Computed values

Q: What does HSE06@PBE give for rhombohedral Au3AsS3 (R3m)?
A: The computed electronic band gap is 1.35 eV.

Task: estimate the DFT (PBEsol) result for orthorhombic MnPdCoPt5 (Pmm2).
Answer: V/N 14.2 Å3/atom

Q: What does SevenNet-0 (machine-learned potential) give for HfSnSi2O8 (I-4m2) (+4.5% shear strain between [100] and [001])?
A: The energy relative to the unstrained structure is 5.789 meV atom⁻¹ and the shear stress σs is 3.670 GPa.

Task: estimate the DFT (r2SCAN) result for tetragonal Ta2MoSi6 (I4/mmm).
Answer: ρ 8.178 g cm⁻³, mean nearest-neighbor separation 2.634 angstrom, unit-cell parameter a 3.246 angstrom, lattice parameter c 24.14 angstrom and ⟨dNN⟩ (Ta site, 10-fold coordination) 2.679 angstrom

Q: What does DFT (PBEsol) give for cubic Mg2PbZrO6 (Fm-3m)?
A: The ρ is 5.282 g cm⁻³, the mean nearest-neighbor separation is 2.212 angstrom, the unit-cell parameter a is 8.229 angstrom and the ⟨dNN⟩ (Mg site, 12-fold coordination) is 2.909 angstrom.

Task: estimate the DFT (PBEsol) result for CaCu5-type LaCo5 (at p = 12 GPa).
Answer: relative change in volume ΔV/V0 -6.755 %

As measured, TiN (Fm-3m) has a band gap of 0 eV (rock-salt (B1), a metal, no gap).
Task: estimate the vdW-DF result for TiN (titanium mononitride).
Answer: computed electronic band gap 0.00 eV

Task: estimate the PBE+D3(BJ) result for trigonal Na2CuBr3 (P-3m1) (remark: doubtful: the cell is unstable against strain in DFT).
Answer: G_VRH 10.52 GPa, E_Hill 28.49 GPa, elastic constant C11 43.35 GPa, elastic constant C12 30.81 GPa, elastic constant C13 24.86 GPa and elastic constant C33 45.79 GPa

Task: estimate the DFT (PBE) result for Ba2ScVN4 (P4mm) (-2.4% biaxial strain in the (100) plane).
Answer: lattice parameter c 8.109 angstrom, ρ 5.451 g cm⁻³, mean nearest-neighbor separation 2.158 angstrom, shortest bond length from Ba to its first coordination sphere 2.821 angstrom, longest Ba bond length in the first coordination shell 3.414 angstrom and out-of-plane strain ε⊥ for the (100) orientation 2.568 %

Task: estimate the DFT (r2SCAN) result for monoclinic AgInCl4 (C2/m).
Answer: computed smallest valence-to-conduction band gap at the same k-point 2.298 eV

Q: What does DFT (PBEsol) give for monoclinic TaVS5 (P2/m) (at p = 4 GPa)?
A: The longest V bond length in the first coordination shell is 2.620 angstrom and the relative change in volume ΔV/V0 is -7.665 %.

Task: estimate the PET-MAD-S 1.6 (machine-learned potential) result for trigonal Ge3Sn (P3m1).
Answer: V/N 26.1 Å3/atom

Q: What does DFT (PBE) give for CaB2PtO6 (R-3) (+1.5% biaxial strain in the (10-10) plane) (remark: doubtful)?
A: The effective mass of electrons is 2.79 m_e.

Q: What does DFT-LDA give for cubic Mo2Ni (Fm-3m) (at p = 3 GPa)?
A: The unit-cell parameter a is 5.626 angstrom, the ρ is 9.348 g cm⁻³ and the mean nearest-neighbor separation is 2.436 angstrom.

Measurements on NaPF6 (Fm-3m) find a volume of 13.79 Å³/atom (diffraction).
Q: What does PET-OMAD-S (machine-learned potential) give for cubic NaPF6 (sodium hexafluorophosphate) (Fm-3m)?
A: The V/N is 15.2 Å3/atom.

Q: What does DFT (PBE) give for orthorhombic BaCaHf2O6 (Pmm2)?
A: The Debye temperature from elastic wave velocities is 438.4 K.